Computed values

Within PBE, cubic LaAlO3 is found to have an atomic volume of 11 Å³ per atom. When it is measured, the volume is 11.08 Å³/atom (diffraction).

Within PBEsol, monoclinic HfSiO4 in #5 is found to have an atomic volume of 23 Å³ per atom. As measured, HfSiO4 (I41/amd) has a volume of 10.73 Å³/atom (diffraction).

monoclinic KFeCr2O8 in #12 (-1% biaxial strain in the (001) plane) was studied in SevenNet-l3i5 (machine-learned potential), where its atomic volume equals 16 Å³ per atom.

orthorhombic Fe5Co3PtNi in #38 (+2% biaxial strain in the (001) plane) was studied in PET-OMat-S (machine-learned potential), where its atomic volume equals 12 Å³ per atom.

tetragonal Pb2InTaO6 in #123 was studied in MACE-MPA-0 (machine-learned potential), where its atomic volume equals 14 Å³ per atom.

orthorhombic Zr5Nb in #47 was studied in PET-MAD-S 1.6 (machine-learned potential), where its atomic volume equals 23 Å³ per atom.

Na4ReN2S in P4/mmm was studied in MACE-MPA-0 (machine-learned potential), where its atomic volume equals 18 Å³ per atom.

Within PBEsol, WTiO4 in Cmmm is found to have an atomic volume of 11 Å³ per atom.